- tetragonal ordered ZnS0.5Se0.5 (P-4m2), under -0.8% of biaxial strain in the (001) plane: LDA theoretical widest DOS gap near the Fermi level EF 1.627 eV, theoretical energy gap between occupied and unoccupied states 1.627 eV
- rhombohedral lithium titanium molybdenum oxide Li2TiMoO6 (R3): GGA-PBE theoretical widest DOS gap near the Fermi level EF 2.652 eV, theoretical energy gap between occupied and unoccupied states 2.652 eV
- hexagonal ordered W0.75Mo0.25S2 (P-6m2), phosphorus substituting for sulfur (site 1 of 4), 1 in 24: GGA-PBE theoretical widest DOS gap near the Fermi level EF 0.323 eV, theoretical energy gap between occupied and unoccupied states 0.000 eV; vs measured: W0.75Mo0.25S2 (alloy, P63/mmc): band gap = 2.27 eV (1 layer, 300 K, scanning tunnelling spectroscopy)
- rhombohedral lithium indate (LiInO2) (R-3m), nitrogen substituting for oxygen, 1 in 14: HSE06@PBE (remark: doubtful) theoretical widest DOS gap near the Fermi level EF 1.792 eV; vs measured: LiInO2 (I41/amd): optical gap = 4.0 eV (from a Tauc plot, at an unstated temperature, by diffuse reflectance, on a powder)
- orthorhombic In6P5As (C222): GGA-PBE theoretical widest DOS gap near the Fermi level EF 0.551 eV, theoretical energy gap between occupied and unoccupied states 0.551 eV
- monoclinic ordered YTa0.5Nb0.5O4 (C2), neutral niobium on the yttrium site (site 1 of 2), 24-atom cell: GGA-PBE (remark: doubtful: the moment doesn't fit the electron count, so bands are partly filled on this k-mesh) theoretical widest DOS gap near the Fermi level EF 2.843 eV, theoretical energy gap between occupied and unoccupied states 0.000 eV
- Li6MgCl8 Suzuki phase, neutral chlorine-site vacancy (6-fold site), 30-atom cell: GGA-PBE theoretical widest DOS gap near the Fermi level EF 3.829 eV, theoretical energy gap between occupied and unoccupied states 0.365 eV
- Hf2TiS6 (C2/m): r2SCAN+D3(BJ) theoretical widest DOS gap near the Fermi level EF 0.730 eV, theoretical energy gap between occupied and unoccupied states 0.730 eV
- cubic ordered NaBr0.75Cl0.25 (Pm-3m): PBE0 theoretical widest DOS gap near the Fermi level EF 6.220 eV, theoretical energy gap between occupied and unoccupied states 6.220 eV
- monoclinic lanthanum yttriate (LaYO3) (P2/m), neutral lanthanum-site vacancy, 30-atom cell: PBE0 theoretical widest DOS gap near the Fermi level EF 3.274 eV, theoretical energy gap between occupied and unoccupied states 2.678 eV, net spin magnetization integrated over the cell 1 Bohr magnetons, largest single-site spin moment (m_max) 0.427 Bohr magnetons
- monoclinic ordered ZnSe0.5Te0.5 (P2): GGA-PBEsol theoretical widest DOS gap near the Fermi level EF 0.419 eV, theoretical energy gap between occupied and unoccupied states 0.419 eV; vs measured: ZnSe0.5Te0.5 (alloy, F-43m): band gap = 2.12 eV
- orthorhombic scandium lead tantalum oxide ScPb2TaO6 (Amm2), indium substituting for lead, 1 in 6: LDA (remark: doubtful: the moment doesn't fit the electron count, so bands are partly filled on this k-mesh) theoretical widest DOS gap near the Fermi level EF 1.390 eV, theoretical energy gap between occupied and unoccupied states 0.000 eV
- orthorhombic Bi2GeO5 (Cmc21), neutral oxygen-site vacancy (1-fold site), 32-atom cell: HSE theoretical widest DOS gap near the Fermi level EF 3.403 eV, theoretical energy gap between occupied and unoccupied states 3.403 eV; vs measured: Bi2GeO5 (orthorhombic, Cmc21): optical gap = 3.35 eV (powder, nanostructure, from absorption edge near 370 nm, nanosheet microflowers, UV-vis diffuse reflectance)
- CuAl5S8 (F-43m), neutral S vacancy (next to 3 Al and 1 Cu), 28-atom cell: HSEsol theoretical widest DOS gap near the Fermi level EF 1.412 eV, theoretical energy gap between occupied and unoccupied states 1.412 eV
- In2Ga2SSe3 (P3m1), Cd substituting for Ga (next to 1 Ga and 3 Se), 25% Cd: HSE theoretical widest DOS gap near the Fermi level EF 0.691 eV, theoretical energy gap between occupied and unoccupied states 0.000 eV
- cuprite red copper oxide: WC theoretical widest DOS gap near the Fermi level EF 0.561 eV, theoretical energy gap between occupied and unoccupied states 0.561 eV; vs measured: band gap = 2.2 eV (cuprite)